NaCl-type strontia, +0.75% uniaxial strain along [001] / HSE06 hybrid DFT / calculated minimum vertical band gap: 4.845 eV; vs experiment: unstrained SrO (NaCl structure, Fm-3m): smallest direct gap 5.79 eV (2 K, at X)
RhPtGe (F-43m, No. 216) / PBEsol+DMFT / maximum PM-phase persistent d-shell moment: 0.036 μB / largest instantaneous d-shell magnetic moment: 1.175 μB / mass enhancement m*/m: 1.076
InAl₃P₂SbAs (Amm2, No. 38), at 6 GPa / r2SCAN meta-GGA (remark: without LO-TO splitting) / maximum zone-center phonon frequency (no LO-TO splitting): 435 1/cm
Sn₆S₅Se (P-3m1, No. 164), on the lattice of Pb6S5Se / TASK / calculated band gap: 0.42 eV
Sr₂NbO₄ (I4/mmm, No. 139), at 10 GPa / r²SCAN+D3(BJ) / volume: 13.6 Å³/atom
Pt₅Al₃ (Cmmm, No. 65) / HSE06 hybrid DFT (remark: doubtful: it includes the strain energy of another functional's geometry) / ΔEf: -1.10 eV atom⁻¹; vs experiment: Pt5Al3 (Pbam): formation enthalpy -704 kJ/mol (quoted from the de Boer and Pretorius compilations)
NaAg₂ScCl₆ (R-3, No. 148) / r²SCAN+D3(BJ)-ATM (remark: doubtful) / harmonic average of the effective mass of holes over crystal directions: 2.400 m_0
LaAgAu3In (R3m) / DFT-LDA / calculated band gap: 0.00 eV
LiAlGe (F-43m, No. 216) / r2SCAN meta-GGA / volume: 17.6 Å³/atom; vs experiment: volume 17.81 Å³/atom (293 K, diffraction)
CMo₂ (P-3m1, No. 164), +0.75% biaxial strain in the (10-10) plane / PET-OMAD-S (machine-learned potential) / min. optical phonon freq. at Γ (imag. as negative): 161.2 1/cm
TiNb₂Ni₂Ru (I4/mmm, No. 139) / BEEF-vdW / D(E) averaged from about 0.4 eV below to about 0.4 eV above EF: 0.894 states/eV per atom
HfNbO₄ (I-4m2, No. 119) / WC / D(E) averaged from about 0.2 eV below to about 0.2 eV above EF: 0.842 states/eV per atom
Zr₆CuSn (Pm-3, No. 200) / r2SCAN meta-GGA / ρ: 7.142 g/cm^3 / average nearest-neighbor distance: 2.798 angstrom / cell parameter a: 5.536 angstrom / ⟨d⟩ from the Cu site to its 12 NNs: 3.079 angstrom
Sb₂Al₃P₅ (I-4m2, No. 119), at 3 GPa / HISS / volume: 22.2 Å³/atom
Sc₄AsSb₂Bi (P2/m, No. 10), -1.2% biaxial strain in the (001) plane / DFT (PBEsol) / D(E) averaged from about 0.2 eV below to about 0.2 eV above EF: 0.196 states/eV per atom / ΔE vs. the undeformed cell: 2.164 meV per atom / mean in-plane normal stress in the tension-positive convention: -1.246 GPa
TiNb₂N (P4/nmm, No. 129) / DFT (PBEsol) / calculated band gap: 0.00 eV